Computed values

crystal, symmetry, system, functional, remark, atomic volume [Å³/atom], experiment
Ta₅Mn, Cmmm, -4.5% biaxial strain in the (001) plane, DFT-PBEsol, -, 15.8, -
V₄W₅, C2/m, -, PET-OMat-S (machine-learned potential), -, 14.9, -
GeCl₂Br₂, C2/c, -, HSE06+D3, -, 35.8, -
C10F8, P21/c, -, r²SCAN+D3(BJ), -, 12.0, "volume 11.76 Å³/atom (100 K, diffraction)"
Ru₇Rh₂Ni, P3m1, -1.5% biaxial strain in the (0001) plane, MACE-MPA-0 (machine-learned potential), -, 13.4, -
SrO, P63/mmc, -, DFT-HSE06, -, 17.0, SrO (Fm-3m): volume 17.18 Å³/atom (diffraction)
NbW₃Mo, Fmm2, +2% uniaxial strain along [010], DFT-r2SCAN, -, 16.4, -
Y₃ScO₆, R3, +1.6% uniaxial strain along [0001], DFT-PBEsol, -, 13.6, -
In₃Ga₂AsSb₄, R3m, +1% biaxial strain in the (0001) plane, r²SCAN+rVV10, -, 31.4, -
SrPd4O8, R-3m, -3% biaxial strain in the (0001) plane, AM05, -, 14.5, -
Ta2Hf3CrN6, C2/m, -, DFT-r2SCAN, -, 11.0, -
Cd₃MgS₂Te₂, Pmm2, -1.6% biaxial strain in the (100) plane, PET-OMat-S+D3(BJ) (machine-learned potential), -, 28.5, -
Cu₃InSn₃Bi, Pmm2, at 4.5 GPa, DFT-PBEsol, -, 20.5, -
InZrSc₅Sn, Amm2, -, DFT-PBEsol, -, 22.0, -
Y₆UO₁₂, R3̄, -, PBEsol+U, -, 13.8, -
Nb₃CrC₃, R3m, +1.5% biaxial strain in the (0001) plane, DFT-PBEsol, -, 11.5, -
ZrIr₃B, Pm3̄m, -, DFT-PBEsol, -, 14.2, -
chalcopyrite CdSiAs₂, -, -, MACE-MPA-0 (machine-learned potential), -, 24.8, -
CoAu₇, Fm3̄m, -, DFT-HSE06, not the ground state, 17.1, -
NiCu10Al3, P3m1, at 16 GPa, DFT-r2SCAN, -, 11.1, -
ZnAl₂Se₄, R3̄m, -, r²SCAN+D3(BJ), -, 23.2, ZnAl2Se4 (I-4): volume 23.58 Å³/atom (diffraction)
C₈H₆S₂, P2₁/c, -, HSE06+D3, -, 12.0, "volume 11.96 Å³/atom (173 K, diffraction)"
Al3B2Sb5, I-4m2, -4.5% biaxial strain in the (001) plane, DFT-HSE06, -, 23.0, -
Cs₂InSb, P2₁/m, -0.5% uniaxial strain along [010], DFT-PBEsol, -, 47.0, -